First-principles data

A silver-on-copper substitution (Ag_Cu) in Al4Cu2Ir in Cmmm (12.5% Ag) was studied in DFT-HSE06, where its D(E) averaged from about 0.4 eV below to about 0.4 eV above EF equals 0.180 states/eV per atom.
Within DFT-PBEsol, a neutral selenium vacancy (V_Se) (next to 2 Pt and 1 Te) in a sheet of PtSe4Te (36-atom cell) is found to have an EA of 4.78 eV.
BaPt4B4 in I4/m was studied in rev-vdW-DF2, where its D(E) averaged from about 0.4 eV below to about 0.4 eV above EF equals 0.233 states/eV per atom.
Within r2SCAN+SOC, neutral krypton at an interstitial site (Kr_i) in Se5TeY5 in P-1 (33-atom cell, from the pure elements) (remark: doubtful: it includes the strain energy of another functional's geometry) is found to have an energy of formation of 2.36 eV.
Within r2SCAN+rVV10+SOC, the (100) facet of CaGaGePd2 in P4/nmm (6.2 Å film) is found to have a D(E) averaged from about 0.2 eV below to about 0.2 eV above EF of 0.648 states/eV per atom.
A gold-on-palladium substitution (Au_Pd) in AgPd2Sn in P4/mmm (1 in 16) was studied in DFT-PBEsol, where its lattice parameter a equals 4.189 Å, its cell parameter along the c axis equals 3.754 Å, its average of the 12 shortest interatomic distances from the doping site equals 2.882 Å and its volume change per atom equals 0.774 %.
Ta6RhPt5 in Immm was studied in r2SCAN+SOC, where its D(E) averaged from about 0.4 eV below to about 0.4 eV above EF equals 0.540 states/eV per atom.
Within vdW-DF2, a phosphorus-on-antimony substitution (P_Sb) (8-fold site) in Sb4Zr5 in P63/mcm (1 in 16) (remark: doubtful: it includes the strain energy of another functional's geometry) is found to have a substitutional energy of -1.88 eV.
Al5As3InN3 in Cm was studied in SevenNet-0 (machine-learned potential), where its K0 equals 87 GPa.
Within HSE12, neutral nitrogen at an interstitial site (N_i) in CGaMnV in P-3m1 (32-atom cell) (remark: doubtful) is found to have a total spin magnetic moment of the cell of 25.24 Bohr magnetons.
The (001) surface of Ba3SnCl2 in Immm (13.7 Å film) was studied in DFT (LDA), where its EA equals 0.98 eV.
Within DFT (LDA), nickel digermanide in Fm-3m is found to have a D(E) averaged from about 0.2 eV below to about 0.2 eV above EF of 0.368 states/eV per atom and a Fermi-surface average of vF of 8.078 10⁵ m/s.
ZrIrCuAl in F-43m was studied in HSEsol, where its D(E) averaged from about 0.2 eV below to about 0.2 eV above EF equals 0.577 states/eV per atom and its Fermi-surface average of vF equals 4.314 10⁵ m/s.
Within DFT-r2SCAN, Pd4RhTi5 in P4/mmm is found to have a D(E) averaged from about 0.4 eV below to about 0.4 eV above EF of 1.143 states/eV per atom.
Within TM, Au2Ba5Rh in Pbam is found to have a D(E) averaged from about 0.4 eV below to about 0.4 eV above EF of 0.715 states/eV per atom.
Within DFT-r2SCAN, CuIn4Pd in I422 is found to have a ΔEf of -0.24 eV atom⁻¹.
Within DFT-r2SCAN, a (110)-oriented slab of AuMgSr2 (about 8 Å thick (on the ordered crystal's own axes), with Cu for the outermost Au) (remark: doubtful) is found to have a D(E) averaged from about 0.2 eV below to about 0.2 eV above EF of 0.895 states/eV per atom.
CuNi8 in I4/mmm was studied in PET-OMat-S (machine-learned potential), where its c44 equals 121.8 GPa, its Poisson's ratio νH in the Hill approximation equals 0.311, its aggregate compressional wave velocity VP equals 5.884 km/s, its transverse sound velocity vt of the polycrystalline aggregate equals 3.082 km/s and its Debye temperature ΘD from the average sound velocity equals 463.4 K.
A neutral La-on-Pt antisite (next to 2 Zn) in La3Pt4Zn4 in C2/m (33-atom cell) was studied in DFT-PBEsol, where its D(E) averaged from about 0.4 eV below to about 0.4 eV above EF equals 0.583 states/eV per atom.
Within DFT-r2SCAN, an aluminum-on-indium substitution (Al_In) (12-fold site) in AgIn5Y in P4/mmm (3.33% Al) is found to have a lattice parameter a of 4.798 Å, a cell parameter along the c axis of 7.423 Å, an average of the 12 shortest interatomic distances from the doping site of 3.229 Å and a volume change per atom of -0.650 %.
Within DFT-HSE06, a cobalt-on-platinum substitution (Co_Pt) in Ir2Pt in Cmcm (1 in 12) is found to have a D(E) averaged from about 0.4 eV below to about 0.4 eV above EF of 0.782 states/eV per atom, a spin polarization near EF of 1.78 % and a largest on-site spin moment of 2.433 Bohr magnetons.
A manganese-on-iron substitution (Mn_Fe) in BrCl3CuFe in P1 (1 in 4) was studied in DFT-r2SCAN, where its calculated maximum gap around the Fermi energy equals 0.655 eV and its calculated highest occupied to lowest unoccupied eigenvalue gap equals 0.000 eV.
PSiTa in P4/nmm was studied in PET-OMat-S (machine-learned potential), where its volume equals 15.2 Å³/atom.
Co8TaTi3 in P-4m2 was studied in DFT-PBEsol, where its lattice parameter a equals 4.650 Å and its cell parameter along the c axis equals 6.575 Å.
Ti2PBi in P63/mmc was studied in DFT-PBEsol, where its lowest Γ-point phonon frequency excluding acoustic modes (imaginary reported as negative) equals 71.08 cm^-1.
CdZn2SSe2 in Cm was studied in SevenNet-l3i5 (machine-learned potential), where its K0 equals 56 GPa.
Within DFT-PBEsol, GeMg5O8Zn in Immm is found to have a mean interatomic distance between zinc and its 6 nearest neighbouring atoms of 2.130 Å.
Within vdW-DF-cx, a neutral magnesium vacancy (V_Mg) in CdMgO4Zn2 in Pmm2 (32-atom cell) is found to have a total spin magnetic moment of the cell of 1.999 Bohr magnetons and a largest on-site spin moment of 0.346 Bohr magnetons.
Within DFT-r2SCAN, an indium-on-gallium substitution (In_Ga) in AlCuGa4 in I4/mcm (12.5% In) is found to have a lattice parameter a of 6.341 Å and an average of the 9 shortest interatomic distances from the doping site of 2.877 Å.
A freestanding sheet of HSe2Ta in R3m (1 layer) was studied in DFT (LDA), where its ΔEf equals -0.82 eV atom⁻¹.
Within DFT-HSE06, a carbon-on-oxygen substitution (C_O) in zircon-type scandium vanadate in I41/amd (1 in 24) is found to have a calculated maximum gap around the Fermi energy of 2.569 eV, a calculated highest occupied to lowest unoccupied eigenvalue gap of 2.569 eV, a total spin magnetic moment of the cell of 2 Bohr magnetons and a largest on-site spin moment of 0.685 Bohr magnetons. When undoped ScVO4 (I41/amd) is measured, the optical gap is 3.49 eV (77 K, lowest band of the luminescence excitation spectrum).
As3Fe4Nb2PZr2 in Pm was studied in DFT-r2SCAN, where its ΔEf equals -0.59 eV atom⁻¹.